First-principles data

Mn3Ge4S3Se4 [R3m]
functional: DFT-r2SCAN
remark: not the ground state
atomic volume: 20.3 Å³/atom

Zn7HgS6Te2 [P3m1], (0001)-plane biaxial strain: +3%
functional: Stillinger-Weber (force field)
atomic volume: 23.4 Å³/atom

MoVF6 [R-3]
functional: HISS
atomic volume: 14.2 Å³/atom

NbYO4 [P21/c]
functional: DFT-r2SCAN
atomic volume: 13.1 Å³/atom
observed: NbYO4 (C2/c): volume = 12.36 Å³/atom (diffraction)

AlOCl [Pmmn]
functional: PBEsol+D3(BJ)
atomic volume: 14.2 Å³/atom
observed: volume = 16.71 Å³/atom (diffraction)

GaMg7 [P-6m2]
functional: DFT-r2SCAN
atomic volume: 21.4 Å³/atom

CuPt-ordered InAlP2 [R3m]
functional: GFN1-xTB (tight binding)
atomic volume: 23.8 Å³/atom

PbCsI3 [Cmcm]
functional: PET-OMat-S (machine-learned potential)
atomic volume: 48.8 Å³/atom
observed: PbCsI3 (Pnma): volume = 44.39 Å³/atom (293 K, diffraction)

FeCN2 [P-6m2]
functional: DFT-PBEsol
atomic volume: 9.7 Å³/atom
observed: FeCN2 (P63/mmc): volume = 10.87 Å³/atom (293 K, diffraction)

Ni4SrBa [Immm]
functional: BEEF-vdW
atomic volume: 21.7 Å³/atom

AlSc3N4 [Pm-3m], under 4 GPa pressure
functional: MACE-MPA-0 (machine-learned potential)
atomic volume: 10.7 Å³/atom

AlTa2ZrC2 [P63mc]
functional: DFT-r2SCAN
atomic volume: 14.1 Å³/atom